| crystal | space group | system | theory | remark | result | expt. |
|---|---|---|---|---|---|---|
| tetragonal PTO | - | (001)-plane biaxial strain: -1% | r2SCANh | - | calculated lowest direct bandgap 3.840 eV | - |
| WReO$_6$ | P4/mmm, No. 123 | (110)-plane biaxial strain: -1.5% | DFT (PBE) | doubtful | energy relative to the unstrained structure 9.109 meV atom⁻¹ | - |
| ScBN2 | P3m1 | - | r2SCAN+rVV10 | - | near-Fermi-level density of states (DOS, window half-width ≈ 0.2 eV) 0.061 states/eV per atom | - |
| indium(III) fluoride | Pm$\bar{3}$m, No. 221 | - | BLYP | - | cell volume per atom 18.8 A^3/atom | InF3 (R-3c): volume 15.19 Å³/atom (diffraction) |
| Al$_4$Se$_3$S | P3m1, No. 156 | - | PBE+D3(BJ) | - | B$_0$ 32 GPa | - |
| AlB5N6 | Pm | - | DFT (LDA) | - | calculated lowest direct bandgap 2.395 eV | - |
| YIn$_7$N$_8$ | Cmmm, No. 65 | - | SevenNet-0 (machine-learned potential) | - | formation enthalpy 0.00 eV per atom | - |
| Li$_4$Cu$_3$FeF$_{12}$ | P$\bar{1}$, No. 2 | - | DFT (r2SCAN) | - | net spin moment 0.35 μB/atom | - |
| L11 CuPt | R$\bar{3}$m, No. 166 | cell parameters taken from NiPt | DFT (LDA) | doubtful | near-Fermi-level density of states (DOS, window half-width ≈ 0.2 eV) 0.405 states/eV per atom | - |
| Mg$_3$MnO$_4$ | C2/m, No. 12 | - | DFT (PBEsol) | - | net spin moment 0.00 μB/atom | - |
| Rb2PtF6 | P-3m1 | on the lattice of K2PtF6 | hybrid DFT (HSE06) | - | calculated bandgap 4.79 eV | - |
| LaYGeI2 | R3m | +2% biaxial strain in the (0001) plane | PBE+D3(BJ) | - | calculated bandgap 0.38 eV | - |
| InGaSeTe | R3m, No. 160 | - | LDA (VWN) | doubtful: the gap is so narrow that the bands may be inverted | conduction-band effective mass 0.05 m₀ | - |
| TiHf$_3$C$_3$N | R3m, No. 160 | ε$_{biax}$ = +1% in the (0001) plane, all other strains zero | MACE-MPA-0 (machine-learned potential) | - | energy relative to the unstrained structure 4.958 meV atom⁻¹; avg. in-plane stress (+ = tension) 6.584 GPa | - |
| YMn2O4 | R-3m | - | DFT (PBE) | - | ρ 4.828 g/cm3; average distance from each atom to its closest neighbor 2.074 Å; unit-cell edge length a 6.348 Å; lattice parameter c 15.54 Å; shortest interatomic distance involving Mn 2.052 Å | - |
| VNbC$_2$ | P$\bar{6}$m2, No. 187 | (0001)-plane biaxial strain: -4.5% | DFT (PBE) | - | unit-cell edge length a 2.830 Å; lattice parameter c 5.642 Å; ρ 7.125 g/cm3; average distance from each atom to its closest neighbor 2.129 Å; minimum first-shell coordination distance d$_{min}$ of V 2.099 Å; maximum first-shell V–neighbour separation r$_{max}$ 2.099 Å | - |
| Ti$_2$CuAl | Pmmm, No. 47 | - | SCAN | - | near-Fermi-level density of states (DOS, window half-width ≈ 0.2 eV) 0.827 states/eV per atom; ⟨v$_F$⟩ 3.621 10⁵ m/s | - |
| Nb$_2$AsP | Pc, No. 7 | under uniaxial strain of -1.5% in the [100] direction, other dimensions fixed | DFT (r2SCAN) | - | calculated bandgap 0.00 eV | - |
| Ag$_2$LiScBr$_6$ | Fm$\bar{3}$m, No. 225 | P = 6 GPa | GLLB-SC | - | calculated lowest direct bandgap 1.666 eV | - |
| SiC | Imm2 | -3% biaxial strain in the (001) plane | Tersoff (force field) | doubtful: it relaxed to a cell whose proportions differ from the given one's by over 8% | energy relative to the unstrained structure 105.5 meV atom⁻¹; avg. in-plane stress (+ = tension) -46.41 GPa | - |
| Li$_8$HfO$_6$ | R$\bar{3}$, No. 148 | under uniaxial strain of +3% in the [0001] direction, other dimensions fixed | HSE06@PBE | - | calculated bandgap 6.93 eV | - |
| TaNb$_2$C$_3$ | Immm, No. 71 | (001)-plane biaxial strain: +2% | PET-OMAD-S (machine-learned potential) | - | energy relative to the unstrained structure 13.41 meV atom⁻¹; avg. in-plane stress (+ = tension) 9.344 GPa | - |
| TaWN$_2$ | Imm2, No. 44 | - | LAK | - | near-Fermi-level density of states (DOS, window half-width ≈ 0.2 eV) 0.342 states/eV per atom; ⟨v$_F$⟩ 5.382 10⁵ m/s | - |
| Cd2SiO4 | Pbam | - | DFT (PBEsol) | doubtful: it includes the strain energy of another functional's geometry | formation enthalpy -1.75 eV per atom | - |
| TiNF | F-43m | on the lattice of HfNF | vdW-DF-C09 | - | calculated lowest direct bandgap 2.028 eV | - |
| Nb2CuAl | Pmmm | -1% biaxial strain in the (001) plane | PET-MAD-S 1.6 (machine-learned potential) | - | cell volume per atom 15.4 A^3/atom | - |
| CoCuAl$_2$ | P2/m, No. 10 | - | MACE-MPA-0 (machine-learned potential) | without LO-TO splitting | top zone-centre optical mode 345 1/cm | - |
| In$_5$GaAlN$_7$ | R3m, No. 160 | (0001)-plane biaxial strain: +1.2% | DFT (PBE) | - | cell volume per atom 14.9 A^3/atom | - |
| hexagonal La2O3 | P-3m1 | - | hybrid DFT (HSE06) | - | calculated bandgap 5.26 eV | band gap 6.0 eV (approximate) |
| Ti$_2$MoS$_4$Se$_2$ | - | two-dimensional (2D) nanosheet | hybrid DFT (HSE06) | - | calculated bandgap 0.34 eV | - |
| CaBe2Ge2-type LaNi$_2$As$_2$ | - | - | DFT (r2SCAN) | - | near-Fermi-level density of states (DOS, window half-width ≈ 0.2 eV) 0.422 states/eV per atom | - |
| AuGa$_2$ | Fm$\bar{3}$m, No. 225 | - | optB86b-vdW | - | near-Fermi-level density of states (DOS, window half-width ≈ 0.2 eV) 0.322 states/eV per atom; ⟨v$_F$⟩ 11.19 10⁵ m/s; Hill-averaged shear modulus G$_H$ 15.78 GPa; Young's modulus E in the Hill approximation 44.30 GPa; elastic stiffness c11 89.93 GPa; elastic stiffness c12 69.51 GPa | - |